How well do first-principles methods describe RbNb2PS10 (Pc)?

Volume
- calculated, r²SCAN: 24.98 Å³/atom
- calculated, HSEsol: 24.28 Å³/atom
- lab: 23.65 Å³/atom (293 K, diffraction)